compound & symmetry & case & functional & remark & result & measured \\
\hline
HfO2 & P42/nmc & (100) surface, 5.3 Å film & DFT (PBE) & - & E$_{vac}$ − E$_{VBM}$ 4.84 eV & - \\
(110) rocksalt sodium chloride surface & #225 & 9.9 Å film & PBE+D3 & - & electron affinity (EA) 1.94 eV & NaCl (Fm-3m): electron affinity = 0.8 eV (published photoelectric threshold minus luminescence-excitation gap) \\
ordered HfS$_{1.5}$Se$_{0.5}$ & #156 & neutral V$_{S}$ (site 2 of 3), 24-atom cell & SCAN & doubtful: the moment doesn't fit the electron count, so bands are partly filled on this k-mesh & net spin magnetic moment per cell 1.126 Bohr magnetons; maximum spin magnetic moment on a single atom 0.165 Bohr magnetons & - \\
VF$_4$ (vanadium tetrafluoride) & - & Mo$_{V}$ in a sheet, 1 in 4 & DFT-LDA & - & work function Φ 6.57 eV & - \\
ZnTe (zinc telluride) & - & (10-10) film, about 11 Å thick, with Se for the outermost Te & DFT-LDA & - & E$_{vac}$ − E$_{VBM}$ 5.70 eV & - \\
CaI$_2$ (calcium iodide) & #58 & (001)-oriented surface, 4.5 Å film & r2SCAN meta-GGA & - & surface formation energy 0.19 J/m^2 & - \\
MgCu2-type cerium dialuminide & - & - & DFT (PBEsol) & - & maximum spin magnetic moment on a single atom 0.604 Bohr magnetons & ordered moment = 0.8 μB (for Ce, approximate amplitude of sinusoidally modulated moment (spin density wave)) \\
SnCaZn2Hf4O12 & Immm & - & SevenNet-l3i5 (machine-learned potential) & - & cell volume per atom 12.5 Å3/atom & - \\
PbSbAsO$_6$ & #149 & - & DFT (PBEsol) & - & B$_0$ 113 GPa & - \\
ordered Ba$_{0.5}$Sr$_{0.5}$ & #221 & Eu$_{Ba}$, 1 in 16 & r2SCAN meta-GGA & doubtful: it includes the strain energy of another functional's geometry & ΔE$_{sub}$ 0.04 eV & - \\
W$_2$NbS$_3$Se$_3$ & - & neutral V$_{W}$ (site 2 of 2) in a sheet, 27-atom cell, from the pure elements & DFT (PBEsol) & - & ΔE$_f$ 5.31 eV & - \\
ordered SnGe$_{0.5}$Si$_{1.5}$N$_4$ & #160 & - & GLLB-SC & - & computed VBM–CBM gap 2.77 eV & - \\